First-principles data

orthorhombic MgSiN2 (Pna2_1); PBEsol; volume 11 Å³/atom
TiSnSi2O8 (P3m1); MACE-MPA-0 (machine-learned potential); highest zone-centre vibration of the computed cell 1114 cm⁻¹
Ga4TaNb3O16 (I-42m); PBE (remark: doubtful: it includes the strain energy of another functional's geometry); energy of mixing from GaNbO4 and GaTaO4 in the I-4m2 structure 0.242 meV/atom
MnAl2Te4 (Fmm2); LDA; calculated widest gap near the Fermi level 0.438 eV; calculated gap between filled and empty levels 0.438 eV
NiAl2 (P-3m1); LDA (VWN) (remark: doubtful); mean Fermi velocity 5.825 10⁵ m/s
hexagonal ReB2; MACE-MPA-0 (machine-learned potential); volume 9 Å³/atom [lab value: volume = 9.08 Å³/atom (diffraction)]
HfTiGe2Si2(100) surface (C2), 8.8 Å slab; PBE; work function 4.1 eV
ScAlTaNbO8 (Cm); MACE-MPA-0+D3(BJ) (machine-learned potential); formation energy -3.1 eV/atom